DFT results

| crystal | space group | case | functional | remark | result | measured |
|---|---|---|---|---|---|---|
| La<sub>2</sub>ScAlO<sub>6</sub> | P4/mmm | - | PBE0 | - | calculated minimum direct energy gap 5.098 eV | - |
| Cu<sub>2</sub>ZnSnS<sub>4</sub> | I-4 | -0.8% biaxial strain in the (001) plane | GGA-PBE | - | calculated minimum direct energy gap 0.249 eV | - |
| Hf<sub>5</sub>ZrC<sub>2</sub>N<sub>4</sub> | P-3m1 | - | GGA-PBE | - | electronic DOS in a window of about ±0.4 eV centered on the Fermi energy 0.268 states/eV per atom | - |
| InGaAlP<sub>3</sub> | P3m1 | - | LDA | - | calculated minimum direct energy gap 1.016 eV | - |
| WS<sub>2</sub> | P6<sub>3</sub>/mmc | +2% biaxial strain in the (0001) plane | PBE+D3(BJ) | - | E<sub>strain</sub> 12.64 meV atom⁻¹; direction-averaged in-plane stress σ<sub>ip</sub> (positive for tension) 5.617 GPa | - |
| SrSnO2 | P21/m | +1.5% shear strain between [001] and [010] | GGA-PBEsol | - | ⟨d<sub>NN</sub>⟩ 2.148 Å; shortest Sn–neighbor distance in the first coordination shell 2.039 Å; d<sub>max</sub> from Sn to its first coordination shell 2.268 Å | - |
| Al<sub>2</sub>PdAu | Fm-3m | - | PET-OMat-S (machine-learned potential) | - | G<sub>H</sub> 19.74 GPa; Young's modulus (Voigt–Reuss–Hill average) 56.55 GPa; elastic stiffness constant C<sub>11</sub> 145.6 GPa; elastic stiffness constant C<sub>12</sub> 136.9 GPa; elastic stiffness constant C<sub>44</sub> 46.97 GPa; VRH Poisson's ratio 0.433 | - |
| Ni<sub>2</sub>PAsSe<sub>6</sub> | Cm | -3.6% biaxial strain in the (001) plane | rev-vdW-DF2 | - | d<sub>max</sub> from P to its first coordination shell 2.518 Å; ε<sub>zz</sub> (z normal to the (001) plane) 2.572 % | - |
| SnGeSSe | Pm | +3% biaxial strain in the (001) plane, other dimensions held | r2SCAN+rVV10 | - | ⟨d<sub>NN</sub>⟩ 2.557 Å; shortest S–neighbor distance in the first coordination shell 2.425 Å; d<sub>max</sub> from S to its first coordination shell 2.657 Å | - |
| HgCl | I4/mmm | - | LDA | - | orientationally averaged effective hole mass (harmonic average) 0.677 m_0 | - |
| TaTi<sub>3</sub>Si<sub>3</sub>Ge | Pm | - | PW91 | doubtful: it includes the strain energy of another functional's geometry | ΔH<sub>f</sub> -0.6 eV/atom | - |
| LaYO<sub>3</sub> | P3m1 | +3% biaxial strain in the (0001) plane | PBE0@PBE | - | calculated energy band gap 6.4 eV | - |
| half-Heusler TiNiGe | F-43m | - | GGA-PBE | without LO-TO splitting | highest Γ-point phonon frequency 275 cm^-1 | - |
| Na2In2GeS6 | Cc | - | GGA-PBEsol | - | lattice parameter a 12.05 Å; lattice parameter b 7.910 Å; c 12.27 Å; ρ 3.243 g/cm³; ⟨d<sub>NN</sub>⟩ 2.405 Å; β angle of the conventional unit cell 108.8 degrees | a = 12.165, b = 7.821, c = 12.236 Å (single crystal, 293 K, single-crystal X-ray diffraction, on the paper's own axes), density 3.255 g/cm³ (monoclinic, from X-ray cell) |
| Hf2Ti3B2C3 | Cm | +1% biaxial strain in the (010) plane | r²SCAN | - | electronic DOS in a window of about ±0.2 eV centered on the Fermi energy 0.294 states/eV per atom | - |
| InCu<sub>3</sub>O<sub>2</sub> | R-3m | - | MACE-MPA-0 (machine-learned potential) | doubtful: it relaxed to a cell whose proportions differ from the given one's by over 8% | ΔH<sub>f</sub> -0.5 eV/atom | - |
| Ta<sub>2</sub>Cr<sub>3</sub>NbC<sub>6</sub> | Pmmm | +0.75% uniaxial strain along [010] | LDA | - | magnetic moment 0.4 μ_B/atom | - |
| SnMgSeTe | P3m1 | - | PBE0@PBE | - | calculated energy band gap 1.4 eV | - |
| Tl<sub>2</sub>SbBr | P-6m2 | - | GGA-PBEsol | - | electronic DOS in a window of about ±0.2 eV centered on the Fermi energy 0.269 states/eV per atom | - |
| NbCrC | P3m1 | - | SevenNet-l3i5 (machine-learned potential) | - | G<sub>H</sub> 50.95 GPa; Young's modulus (Voigt–Reuss–Hill average) 141.5 GPa; elastic stiffness constant C<sub>11</sub> 273.9 GPa; elastic stiffness constant C<sub>12</sub> 155.2 GPa; elastic stiffness constant C<sub>13</sub> 180.7 GPa; elastic stiffness constant C<sub>33</sub> 342.3 GPa | - |
| NaBaCoF<sub>6</sub> | Cc | - | r²SCAN | - | magnetic moment 0.4 μ_B/atom | - |
| LiNbO3 | C2/c | - | MACE-MPA-0 (machine-learned potential) | - | average volume per atom 13 Å³/atom | LiNbO3 (R3c): volume 10.62 Å³/atom (diffraction) |
| ScIn<sub>3</sub>N<sub>4</sub> | Cm | +0.8% biaxial strain in the (001) plane | GGA-PBEsol | - | average volume per atom 15 Å³/atom | - |
| CuScO2 | P3m1 | on the lattice of CuGaO2 | r²SCAN | - | calculated energy band gap 0.0 eV | unstrained CuScO2 (phase not stated): optical gap 3.3 eV |